We ran PW91 on a sheet of PtO2 (+1.6% biaxial strain in its plane) and found that its lowest optical-branch frequency at the BZ center (negative for an imaginary mode) is 460.6 cm⁻¹.
When beta-tin Ge (space group I41/amd) is calculated with GFN1-xTB (tight binding), the cell volume per atom is 19 A^3/atom. In the lab, Ge (Fd-3m) shows a volume of 22.63 Å³/atom (diffraction).
When Sr2TiSnO6 (space group P4/mmm) is calculated with PBEsol (remark: doubtful), the m_e* is 0.64 m0.
We ran HSE06 on HfPtS4 (space group P2/m) ((100) biaxial strain, ε = +2%) and found that its theoretical direct gap E_g,dir is 1.853 eV.